First-principles data

| Crystal | Symmetry | Case | experiment | Method | Average volume per atom [Å^3/atom] |
|---|---|---|---|---|---|
| tetragonal AlTaO4 (aluminum orthotantalate) | P-4m2 | 6 GPa | AlTaO4 (C2/m) at ambient pressure: volume 11.73 Å³/atom (diffraction) | MACE-MPA-0 (machine-learned potential) | 9.9 |
| tetragonal AgCrF3 | I4/mcm | NSP calculation | - | DFT (PBEsol) | 11.9 |
| rhombohedral ordered Ge2.5Si0.5N4 | R-3m | under biaxial strain of -1.6% in the (0001) plane | - | PET-OMat-S (machine-learned potential) | 9.6 |
| monoclinic CdSn2GeO4 | Cm | - | - | rev-vdW-DF2 | 15.9 |
| cubic ordered K1.5Li0.5O | Pn-3m | 8 GPa | - | PET-OMat-S (machine-learned potential) | 16.9 |
| cubic MnS2 (manganese disulphide) | Fd-3m | - | MnS2 (Pa-3): volume 18.76 Å³/atom (diffraction) | DFT (PBE) | 18.5 |
| monoclinic CoNiSi4 | C2/m | under biaxial strain of +2% in the (001) plane | - | DFT-LDA | 12.7 |
| TiGeSi | Fdd2 | - | - | DFT (PBE) | 15.1 |